DFT results

[r²SCAN] NaLi2Sc4W3Mo2Co2 (P4/mmm) (remark: the magnetic order is undecided): total magnetic moment per atom = 0.0 μB per atom
[r2SCAN+rVV10] orthorhombic MgSrTe2 (Pnma): crystal density = 4.71 g/cc, ΔE vs. competing phases = 76 meV atom⁻¹, cohesive energy of the solid = 3.65 eV/atom
[r2SCAN+rVV10] tetragonal Al3Li4Sb2Te2I3 (I-4m2): heat of formation = -0.9 eV/atom
[r²SCAN] tetragonal MgSrSi (P4/nmm): compression modulus = 45 GPa
[revTPSS] MnP-type NiSi (Pnma): mean atomic volume = 12 Å³ per atom; vs lab value: volume = 12.09 Å³/atom (diffraction)
[r²SCAN] TlBa4In3O10 (Pma2): compression modulus = 100 GPa
[r²SCAN] Ir13Al12Si16 (Pm-3m): total magnetic moment per atom = 0.0 μB per atom
[r²SCAN] rhombohedral RhRu3LaAs12 (R-3): mean atomic volume = 18 Å³ per atom
[r²SCAN] BaPd2P2 (P4/mmm): compression modulus = 67 GPa
[r²SCAN] triclinic YLaB2O6 (P-1), (010) slab: ionisation energy = 5.3 eV
[r2SCAN+rVV10] trigonal TiPtS4 (P-3m1), (0001) slab: surface energy per unit area = 0.2 J/m^2
[r²SCAN] CuFeS2 (P-4m2): G = 27 GPa, E = 73 GPa; vs lab value: CuFeS2 (tetragonal chalcopyrite, I-42d): shear modulus = 26.94 GPa (ceramic, 300 K, derived from ultrasonic sound velocities), Young's modulus = 69.9 GPa (ceramic, 300 K, derived from ultrasonic sound velocities)
[r²SCAN] trigonal V2Tl3RbO7 (P3m1): mean atomic volume = 19 Å³ per atom
[HSE] rhombohedral ReHfCsN4 (R-3m): theoretical VBM–CBM gap = 2.8 eV
[r²SCAN] hexagonal Rh6LaGeAs3 (P-6m2): compression modulus = 189 GPa
[r2SCAN+rVV10] RbPt3In5Ga (R-3m): heat of formation = -0.5 eV/atom